With DFT (PBE), we obtain for Ge5Si7 (P3m1) a lowest optical phonon at the zone centre (negative if imaginary) of 48.18 cm⁻¹.

Calculations on a two-dimensional crystal of BiSb3Se2Te4 with DFT (PBE) yield a lowest optical phonon at the zone centre (negative if imaginary) of 38.49 cm⁻¹.

Experiment gives unstrained AlSb (F-43m) a band gap of 1.58 eV (indirect). With HSE06@PBE, we obtain for cubic aluminum antimonide (+3% biaxial strain in the (111) plane, other dimensions held) a theoretical band gap of 1.3 eV.

In the lab, Te (P3121) shows a Debye temperature of 153 K (low-temperature value). With DFT-LDA, we obtain for Te (C2/m) an elastic Debye temperature of 134.6 K.

Calculations on CuAgAs2Se2 (Pmn21, #31) (on the lattice of AgCuAs2S2) with DFT (PBE) yield a density of states within about 0.4 eV of the Fermi level of 0.145 states/eV per atom.

With MACE-MPA-0 (machine-learned potential), we obtain for Ba2PbNbO6 (P4/mmm) a lowest optical phonon at the zone centre (negative if imaginary) of -238.1 cm⁻¹.

Calculations on Cd3Zn2S3Se2 (Cm) with DFT-LDA yield a theoretical smallest direct gap of 0.847 eV.

Calculations on TiNbO4 (I-4m2) (+1.6% biaxial strain in the (001) plane, other dimensions held) with DFT (PBE) yield a net moment of 0.1 μB per atom.

With r2SCAN meta-GGA, we obtain for the vanadium oxide V2O (C222, #21) a density of 5.915 g/cm³, a mean distance to the nearest neighbour of 1.991 Å, a lattice constant a of 3.085 Å, a lattice constant b of 4.341 Å, a lattice constant c of 4.943 Å and a mean distance from the O site to its 4 nearest neighbours of 1.991 Å.

With PET-OMAD-S+D3(BJ) (machine-learned potential), we obtain for Al6GaSbAs6 (Imm2, #44) a lowest optical phonon at the zone centre (negative if imaginary) of 45.84 cm⁻¹.

With DFT-LDA, we obtain for the yttrium indium nitride Y2In5N7 (R-3m, #166) a mean electron mass of 0.13 electron masses.

Calculations on TiSiO4 (titanium orthosilicate) (I41md, #109) with r2SCAN meta-GGA yield a volume of 9 Å³ per atom.

With DFT (PBEsol), we obtain for Pb6SSe2Te3 (C2/m) an energy of formation of -0.4 eV per atom.

With PET-OMat-S (machine-learned potential), we obtain for AuGaTe2 (R-3m) (remark: without LO-TO splitting) a top optical phonon of 122 cm⁻¹.

With DFT (PBEsol), we obtain for Zr2CuAuIn (Cmmm) a density of states within about 0.2 eV of the Fermi level of 0.643 states/eV per atom.

Measurements on unstrained H2NiO2 (P-3m1) find a highest zone-centre phonon of 3639 cm⁻¹ (powder, 295 K, infrared absorption). With r2SCAN+rVV10, we obtain for H2NiO2 (P-3m1) (-0.75% biaxial strain in the (0001) plane) (remark: without LO-TO splitting) a top optical phonon of 3755 cm⁻¹.

With r2SCAN meta-GGA, we obtain for ordered Sr0.25Ca0.75Si2 (C222, #21) a longest distance from Sr to its first shell of neighbours of 3.274 Å.

Calculations on GeTi2O6 (C222, #21) with r2SCAN meta-GGA yield a theoretical smallest direct gap of 4.210 eV.

With RPBE, we obtain for the tantalum vanadium carbide TaVC2 (R-3m, #166) a density of states within about 0.2 eV of the Fermi level of 0.414 states/eV per atom and a mean Fermi velocity of 4.860 10⁵ m/s.

With PET-OMAD-S+D3(BJ) (machine-learned potential), we obtain for ordered W0.5Mo0.5S1.5Se0.5 (P3m1, #156) (+6.75% shear strain between [1-100] and [11-20]) an energy relative to the unstrained cell of 21.54 meV/atom and a shear stress of 6.132 GPa.

Calculations on CdInAlO4 (Imma) with DFT (PBE) yield a mean electron mass of 0.22 electron masses.

With r2SCAN meta-GGA, we obtain for NiAl2 intermetallic (P-3m1, #164) (+1% biaxial strain in the (0001) plane) a strain normal to the (0001) plane of -0.335 %.

With r2SCAN meta-GGA, we obtain for SnGe7 (P3m1) (remark: doubtful: it includes the strain energy of another functional's geometry) an energy of formation of 0.0 eV per atom.

Calculations on Mn2CoPdNi4 (Pmmm) with DFT (PBEsol) yield a density of states within about 0.2 eV of the Fermi level of 1.128 states/eV per atom, a spin polarisation near the Fermi level of 16.73 % and a largest spin moment on one atom of 3.016 μB.